compound & symmetry & case & method & result & observed \\
\hline
rutile hafnia & - & - & HSE06@PBE & calculated lowest direct bandgap 5.821 eV & HfO2 (monoclinic, P21/c): smallest direct gap = 5.61 eV (powder, 300 K, diffuse reflectance) \\
GaAl2B2As5 & Imm2 & - & WC & calculated lowest direct bandgap 0.342 eV & - \\
PtZrS4 & P2/m & biaxial ε_∥ = -1%, (100) plane & PBE+D3(BJ) & longest S bond length in the first coordination shell 2.546 Å; perpendicular strain ε_⊥ along the (100) normal 0.836 % & - \\
Fe2Mn & C2/m & - & DFT (PBE) & electronic DOS in a window of about ±0.4 eV centered on the Fermi energy 1.095 states/eV per atom; maximum site-projected spin moment 1.461 μB & - \\